Simulation summary

Experiment gives Ca2SnO4 (Pbam) a bulk modulus of 125 GPa (orthorhombic Pb2PtO4-type, 300 K, high-pressure synchrotron powder XRD). Within r²SCAN, Ca2SnO4 (Pbam) is found to have a K_0 of 132 GPa.
Ag4Cu3 (I4/mmm) was studied in r²SCAN+rVV10, where its K_0 equals 130 GPa.
Within r²SCAN, AgSb2 (C2/c) is found to have a K_0 of 46 GPa.
Sr2CaUO6 (P21/c) was studied in r²SCAN+rVV10, where its K_0 equals 113 GPa.
Within LDA, MgN5Zr4 (I4/m) is found to have a K_0 of 260 GPa.
Within r²SCAN+rVV10, HgCd2Se2S (Imm2) is found to have a K_0 of 56 GPa.
Within r²SCAN+rVV10, LaRhZn (Pnma) is found to have a K_0 of 92 GPa.
KBa7W8O32 (I-4) was studied in r²SCAN, where its K_0 equals 56 GPa.
When TiC (Fm-3m) is measured, the bulk modulus is 242 GPa (NaCl structure, from elastic constants). Within LDA, rock-salt TiC (Fm-3m) is found to have a K_0 of 283 GPa.
Within r²SCAN, Ta2TiW8 (C2/m) is found to have a K_0 of 274 GPa.
Within r²SCAN+rVV10, TlCaBr3 (Cmcm) is found to have a K_0 of 26 GPa.
Re3Co (P63/mmc) was studied in r²SCAN, where its K_0 equals 353 GPa.
Within r²SCAN, Ca2GaGeN (P21/m) is found to have a K_0 of 40 GPa.
Within r²SCAN+rVV10, Al2ZnZr (P4/mmm) is found to have a K_0 of 114 GPa.
Within r²SCAN, Hf3N4Sc2 (C2/m) is found to have a K_0 of 204 GPa.
MoTe (P63/m) was studied in r²SCAN+rVV10, where its K_0 equals 29 GPa.
CdSe2Zn (P-4m2) was studied in r²SCAN+rVV10, where its K_0 equals 60 GPa.
Li3Cr2VO6 (C2/m) was studied in r²SCAN+U, where its K_0 equals 136 GPa.
Within r²SCAN+rVV10, Al2Hg4MnTe8 (I-4m2) is found to have a K_0 of 37 GPa.
Al11Ba (I41/amd) was studied in r²SCAN, where its K_0 equals 70 GPa.
Within r²SCAN+U, CoCuO7P2 (P1) is found to have a K_0 of 99 GPa.
Al4Ga2O9 (C2/m) was studied in PBEsol, where its K_0 equals 184 GPa.
Hf2AlN MAX phase (P63/mmc) was studied in r²SCAN, where its K_0 equals 166 GPa.
Within r²SCAN, Ni3PdSn4 (P21/m) is found to have a K_0 of 123 GPa.
Gd3O6Sc (Ia-3) was studied in r²SCAN, where its K_0 equals 146 GPa.
Within r²SCAN, As23Ir8Ta (Pm) is found to have a K_0 of 141 GPa.
BSb4Th5 (I4/m) was studied in r²SCAN+rVV10, where its K_0 equals 85 GPa.
Within r²SCAN+rVV10, ScSeS (P-1) is found to have a K_0 of 60 GPa.
Within r²SCAN, AgGa2Hf (P4/mmm) is found to have a K_0 of 119 GPa.
Within r²SCAN, kappa-Hf9Mo4S is found to have a K_0 of 140 GPa.
Within r²SCAN, MnO7TeV2 (P-1) is found to have a K_0 of 70 GPa.
Al24B7CuN32 (P1) was studied in r²SCAN, where its K_0 equals 203 GPa.